crystal	symmetry	system	method	result	expt.
trigonal SrCu2S2	P-3m1, trigonal	-	r²SCAN	magnetization M 0.00 μB/atom	-
tetragonal ThOS	P4/nmm, tetragonal	-	r²SCAN+rVV10	lowest optical phonon frequency 95 cm⁻¹; highest optical phonon frequency for q → 0 including the nonanalytic term 585 cm⁻¹; total width of the hyperbolic bands 336 cm⁻¹	-
NaAlS2	I-4m2	-	r²SCAN	ρ 2.33 g/cm³; atomization energy per atom 3.99 eV/atom	-
IrI2F2	Cmmm	-	optB86b-vdW	E_form -0.90 eV/atom	-
cubic LiLa2Rh	Fm-3m, cubic	-	r²SCAN+rVV10	magnetization M 0.00 μB/atom	-
CuScS2	P3m1	-	r²SCAN+rVV10	ρ 4.00 g/cm³; atomization energy per atom 5.13 eV/atom	-
tetragonal RbAuCl2	I-42m, tetragonal	-	r²SCAN+rVV10	V/N 28.9 Å³/atom	-
orthorhombic ZnHCl	P212121, orthorhombic	-	r²SCAN+rVV10	ρ 3.20 g/cm³; formation energy with respect to competing phases 39 meV per atom; atomization energy per atom 2.45 eV/atom	-
MoSe2	P63/mmc	-	HSE06+D3, of the electrons alone, at long wavelengths	birefringence 1.112; RI 3.650	size of the birefringence = 1.44 (layered, uniaxial, at 1550 nm, optically negative, spectroscopic ellipsometry), refractive index = 4.22
trigonal TiSnO3	P-31m, trigonal	-	r²SCAN+rVV10	average electron effective mass 2.78 m_e	-
rhombohedral Ge3Te2I2	R-3m, rhombohedral	-	r²SCAN+rVV10	ρ 5.72 g/cm³; formation energy with respect to competing phases 40 meV per atom; atomization energy per atom 3.00 eV/atom	-
tetragonal PdAuBe	P4mm, tetragonal	-	r²SCAN	E_form -0.34 eV/atom	-
rhombohedral CaPbF6	R-3, rhombohedral	-	r²SCAN+rVV10	magnetization M 0.00 μB/atom	-
tetragonal LiGaSiO4	I-4, tetragonal	-	HSE06	magnetization M 0.00 μB/atom	-
orthorhombic K3AgTe2	Ibam, orthorhombic	-	r²SCAN+rVV10	magnetization M 0.00 μB/atom	-
Ti3N3IF2	Pmmm	-	optB86b-vdW	ρ 4.36 g/cm³; formation energy with respect to competing phases 142 meV per atom; total DOS at the Fermi energy 0.23 per eV per atom	-
tetragonal CaBiO2I	I4mm, tetragonal	-	HSE06	calculated minimum direct energy gap 3.31 eV	-
tetragonal Na3PS4	P-421c	-	DD-RSH-CAM	calculated band-gap energy 4.39 eV	band gap = 4.05 eV (powder, UV-vis diffuse reflectance)
TlSeH	P21/m	-	r²SCAN	electron density-of-states effective mass 0.31 m_e; minimum directional electron effective mass 0.25 m_e; m*e along the heaviest axis 0.40 m_e; splitting between the lowest and next conduction bands at the conduction band minimum 0.42 eV; density of states effective mass of holes mdh 0.58 m_e; hole effective mass in the lightest direction 0.26 m_e	-
fergusonite YNbO4	C2/c	-	HSE06	calculated band-gap energy 5.22 eV	band gap = 4.1 eV (powder, absorption edge and luminescence excitation)
trigonal TaTeS	P3m1, trigonal	-	r²SCAN+rVV10	solar absorptance of a flat surface 55 %; −Re(ε)/Im(ε) at a wavelength of 633 nm 0.00; 633 nm reflectivity 39 %	-
monoclinic P2SeS2	C2, monoclinic	-	r²SCAN+rVV10	magnetization M 0.00 μB/atom	-
rhombohedral NiSi4	R3m, rhombohedral	-	PBEsol	V/N 15.9 Å³/atom	-
hexagonal CsCl·3H2O	P-6, hexagonal	gap: G0W0	the Bethe-Salpeter equation (on r²SCAN's bands, from G0W0's gap)	calculated excitation energy of the lowest bright exciton (using the G0W0 quasiparticle gap) 7.21 eV	-